DFT results

RuRhZnSn(110) surface (F-43m), 8.7 Å film by LDA => vacuum work function 4.95 eV
Ni2ZnSn4 (C2/m) by MGGAC => density of electronic states g(E) within roughly 0.4 eV on either side of the Fermi level 0.342 states/eV per atom
Pd4CuAl3(110) surface (P4/mmm), 6.4 Å film by PET-OMAD-S (machine-learned potential) => surface energy 1.30 J m-2
MoPdRh7 (Imm2) by MACE-MPA-0 (machine-learned potential) => G_Hill 126.0 GPa, E_VRH 324.0 GPa, highest Gamma-point phonon wavenumber of the calculated cell 210.8 cm⁻¹, mixing energy relative to MoPd8 and MoRh8 in the I4/mmm structure 18.74 meV atom⁻¹, Hill-averaged Poisson ratio 0.286, vL (polycrystal) 5.979 km s⁻¹
WRu5 (P-62m) by r2SCAN+rVV10 => calculated band gap Eg 0.00 eV
BaPt4Pd8 (C2/m), neutral missing Pd atom (VPd) (10-fold site), 26-atom cell, from the pure elements by r2SCAN+SOC (remark: doubtful: it includes the strain energy of another functional's geometry) => E_f 1.05 eV
PtV2S6, substitutional Ti on the vanadium site (Ti_V) in a sheet, 1 in 6 by r2SCAN => a-axis lattice constant 3.107 Å, cell length b 17.88 Å, distance between the outermost atomic planes 3.562 Å, ⟨dNN⟩ (dopant site, 7-fold coordination) 2.458 Å, areal strain based on area per atom 0.956 %
Ti2Sn, thin (10-10)-oriented layer, about 8 Å thick, with Ga for the outermost Sn by LDA (VWN) => density of electronic states g(E) within roughly 0.2 eV on either side of the Fermi level 1.380 states/eV per atom, largest atomic spin magnetic moment 0.000 μB
In5P4As(11-20) surface (R-3m), 5.8 Å film by HISS (remark: doubtful: it includes the strain energy of another functional's geometry) => surface energy 0.85 J m-2
AgAlO2 (silver aluminum oxide) (P63/mmc), substitutional Pd on the Al site (PdAl), 1 in 8 by HSE06 => calculated largest Eg near the Fermi energy 1.459 eV; vs experimental value: undoped AgAlO2 (Pna21): band gap 2.8 eV (powder)
SrYAgSSe2(110) surface (Cmcm), 11.8 Å film by HSE06 => conduction band minimum below the vacuum level 2.97 eV
CoPt2Al (P4/mmm) by LDA => density of electronic states g(E) within roughly 0.4 eV on either side of the Fermi level 1.126 states/eV per atom, near-EF spin polarization -49.01 %, largest atomic spin magnetic moment 1.303 μB
InGaNAs(11-20) surface (P3m1), 3.8 Å film by WC => valence band maximum below the vacuum level 5.30 eV
Sb4Te3 (R-3m) by HSE06 => calculated highest occupied to lowest unoccupied eigenvalue gap 0.112 eV
CaAuAl (Pnma) by r2SCAN+SOC => density of electronic states g(E) within roughly 0.4 eV on either side of the Fermi level 0.408 states/eV per atom
RbKAgP (P21/m), neutral missing P atom (VP), 32-atom cell by HSE06 => calculated largest Eg near the Fermi energy 1.252 eV, calculated highest occupied to lowest unoccupied eigenvalue gap 0.000 eV
Hf9In2Al (P4/mmm), neutral Al-on-In antisite (AlIn), 24-atom cell, from the pure elements by AM05 (remark: doubtful: it includes the strain energy of another functional's geometry) => E_f -0.11 eV
In2Al2NP3 (Pmm2), neutral missing Al atom (VAl), 32-atom cell by r2SCAN (remark: doubtful: the moment doesn't fit the electron count, so bands are partly filled on this k-mesh) => total magnetic moment per cell 2.555 μB, largest atomic spin magnetic moment 0.418 μB
15R-zinc(II) sulfide (R3m) by r2SCAN => a-axis lattice constant 3.806 Å, lattice parameter c 46.80 Å; vs experimental value: a = 3.822, c = 46.79 Å (15R, hexagonal axes)
In6AlP5Sb2 (R3m), neutral missing P atom (VP) (site 5 of 5), 42-atom cell, from the pure elements by MACE-MPA-0 (machine-learned potential) => E_f 1.74 eV
SrMgAg (Pnma) by HSE06 => density of electronic states g(E) within roughly 0.4 eV on either side of the Fermi level 0.440 states/eV per atom
RuPt12Pd3 (P4/mmm), substitutional Ni on the Pt site (NiPt) (site 4 of 5), 1 in 24 by r2SCAN (remark: doubtful) => energy of substitution -0.05 eV
EuFe4Al8 (I4/mmm), neutral Fe vacancy, 26-atom cell by PBEsol => mean outward NN displacement Δr around the defect 0.017 Å, maximum host-atom displacement 0.071 Å
Ti3NbCo4Cu2 (Amm2) by PET-OMat-S (machine-learned potential) => B0 159 GPa